Calculated properties

PET-MAD-S 1.6 (machine-learned potential) predicts that 6R-CaSi2 has a V/N of 21.9 Å³ per atom. When CaSi2 (P-3m1) is measured, the volume is 22.25 Å³/atom (diffraction).
DFT (PBEsol) predicts that monoclinic SnGeSi2O8 [C2, monoclinic] (+3.6% biaxial strain in the (001) plane) has a V/N of 16.3 Å³ per atom.
DFT (PBE) predicts that AuGaGeTe4 [Aem2] has a V/N of 32.1 Å³ per atom.
DFT (PBE) predicts that rhombohedral NaBiS2 [R-3m, rhombohedral] (-0.8% biaxial strain in the (0001) plane) has a V/N of 24.2 Å³ per atom.